Calculated properties

[r2SCAN meta-GGA] pyrochlore silver antimonate: theoretical minimum direct energy gap = 0.95 eV [measured: band gap 2.3 eV (powder, spectroscopic ellipsometry)]
[r2SCANh] M'-LuTaO4 (P2/c): theoretical minimum direct energy gap = 5.91 eV, theoretical energy gap including spin-orbit interaction = 5.51 eV, theoretical density = 9.81 g/cm^3, energy above the lowest-energy combination of other phases = -65 meV/atom [measured: LuTaO4 (phase not stated): density 9.75 g/cm³]
[r2SCAN+rVV10] orthorhombic antimony selenoiodide (No. 62): theoretical minimum direct energy gap = 1.67 eV
[r2SCAN+U+rVV10] tetragonal Mn2ThSi4O12 (No. 125): theoretical minimum direct energy gap = 3.81 eV
[GGA-PBE] orthorhombic SrLuO2Br (No. 63): theoretical minimum direct energy gap = 2.39 eV
[HSE06 hybrid DFT] triclinic CsRbNaAs7 (No. 1): theoretical minimum direct energy gap = 1.88 eV
[r2SCAN meta-GGA] orthorhombic RbFeZnP2 (No. 66): theoretical minimum direct energy gap = 1.04 eV
[HSE06+D3] triclinic SO3I2Cl (No. 2): theoretical minimum direct energy gap = 1.46 eV, theoretical density = 3.87 g/cm^3
[r2SCANh] Ba2Sr2Nb2O9 (P-3): theoretical minimum direct energy gap = 5.18 eV, theoretical density = 5.35 g/cm^3, energy above the lowest-energy combination of other phases = -2 meV/atom
[HSE06 hybrid DFT] ZrH2B2O4 (P-4m2): theoretical minimum direct energy gap = 5.63 eV
[HSE06 hybrid DFT] Ag3AsS4 (Pmn21): theoretical minimum direct energy gap = 1.73 eV
[HSE06 hybrid DFT] rhombohedral potassium bromate (No. 160): theoretical minimum direct energy gap = 5.20 eV
[HSE06 hybrid DFT] cubic Rb2LiTlF6 (No. 225): theoretical minimum direct energy gap = 5.55 eV, theoretical energy gap including spin-orbit interaction = 5.53 eV, theoretical density = 5.23 g/cm^3, energy above the lowest-energy combination of other phases = 8 meV/atom
[HSE06 hybrid DFT] BaO (P-6m2): theoretical minimum direct energy gap = 3.55 eV [measured: BaO (NaCl type, Fm-3m): smallest direct gap 3.98 eV (single crystal, 2 K, direct gap at X point)]
[r2SCANh] CaCdO2 (I41/amd): theoretical minimum direct energy gap = 3.44 eV, theoretical density = 5.78 g/cm^3, energy above the lowest-energy combination of other phases = -1 meV/atom [measured: Cd0.5Ca0.5O (alloy, Fm-3m): optical gap 2.83 eV]
[HSE06 hybrid DFT] rhombohedral Fr3Bi2Cl9 (No. 160): theoretical minimum direct energy gap = 4.60 eV
[HSE06 hybrid DFT] monoclinic K2S2O5 (No. 11): theoretical minimum direct energy gap = 4.80 eV
[HSE06 hybrid DFT] tetragonal InGaSiS4 (No. 82): theoretical minimum direct energy gap = 2.77 eV
[GGA-PBE] tetragonal zircon bismuth vanadate (No. 141): theoretical minimum direct energy gap = 2.69 eV
[r2SCAN+U] monoclinic LiCo2F7 (No. 15): theoretical minimum direct energy gap = 2.50 eV
[HSE06 hybrid DFT] cubic In2TiCl6 (No. 225): theoretical minimum direct energy gap = 2.41 eV
[HSE06 hybrid DFT] rhombohedral trichloroisocyanuric acid (No. 155): theoretical minimum direct energy gap = 4.96 eV
[r2SCAN meta-GGA] LiCuO2 (P3m1): theoretical minimum direct energy gap = 1.21 eV
[HSE06 hybrid DFT] elpasolite Rb2NaYF6 (Fm-3m): theoretical minimum direct energy gap = 8.96 eV